Calculated properties

rhombohedral Sc₂C (R-3m) / r²SCAN / formation energy: -0.64 eV atom⁻¹
YSc2Pd4In (R-3m) / r²SCAN+D3(BJ) / formation energy: -0.88 eV atom⁻¹
Hf4AuZnC2 (P-6m2) / GGA-PBEsol / formation energy: -0.66 eV atom⁻¹
orthorhombic LaRhGe₂ (Cmcm) / GGA-PBEsol / formation energy: -0.90 eV atom⁻¹
orthorhombic Li₃NbO₄ (Pmn2₁) / LDA (remark: doubtful: it includes the strain energy of another functional's geometry) / formation energy: -2.71 eV atom⁻¹
Ca3PdCu (P21/m) / optB88-vdW / formation energy: -0.47 eV atom⁻¹
monoclinic Pt₅In (C2/m) / r²SCAN+SOC (remark: doubtful: it includes the strain energy of another functional's geometry) / formation energy: -0.24 eV atom⁻¹
rhombohedral Sn₃Ge₄C (R3m) / r²SCAN / formation energy: 0.36 eV atom⁻¹
Sr2InGa3O8 (R-3m) / r²SCAN+D3(BJ)-ATM / formation energy: -2.25 eV atom⁻¹
tetragonal MgTl₂SiSe₄ (I-42m) / r²SCAN / formation energy: -0.79 eV atom⁻¹
orthorhombic ScPO₄ (Cmcm) / LDA (remark: doubtful: it includes the strain energy of another functional's geometry) / formation energy: -3.24 eV atom⁻¹
tetragonal TiSiO₄ (P-42₁m) / SevenNet-0 (machine-learned potential) / formation energy: -2.77 eV atom⁻¹
orthorhombic Fe₅Co₆Ge (Immm) / PET-OMat-S (machine-learned potential) / formation energy: -0.09 eV atom⁻¹
pyrite-type RuS2 (Pa-3) / r²SCAN / formation energy: -0.73 eV atom⁻¹; vs measured: formation enthalpy = -205.9 kJ/mol (298 K)
monoclinic K₂SrCd₂O₄ (C2/m) / LDA (remark: doubtful: it includes the strain energy of another functional's geometry) / formation energy: -1.76 eV atom⁻¹
Ce2Cu2In (P4/mbm) / GGA-PBEsol / formation energy: -0.19 eV atom⁻¹
MgSc5Pt4 (P4/mmm) / mBEEF (remark: doubtful: it includes the strain energy of another functional's geometry) / formation energy: -1.10 eV atom⁻¹
rhombohedral Zr₂V₃Ir (R-3m) / r²SCAN / formation energy: -0.48 eV atom⁻¹
tetragonal LiBS₂ (I-42d) / RPA@r²SCAN / formation energy: -1.04 eV atom⁻¹
orthorhombic FeNi₅Pt (Imm2) / GGA-PBEsol / formation energy: -0.04 eV atom⁻¹
hexagonal Co₄NiPd₃ (P-6m2) / GGA-PBEsol / formation energy: 0.09 eV atom⁻¹
orthorhombic LuScMn₂Ru₂Si₄ (C222) / GGA-PBEsol / formation energy: -0.73 eV atom⁻¹
A15 V₃Pd / SevenNet-l3i5 (machine-learned potential) / formation energy: -0.13 eV atom⁻¹
monoclinic Fe₅Pt₅Pd₂ (C2/m) / MS1 (remark: doubtful: it includes the strain energy of another functional's geometry) / formation energy: -0.22 eV atom⁻¹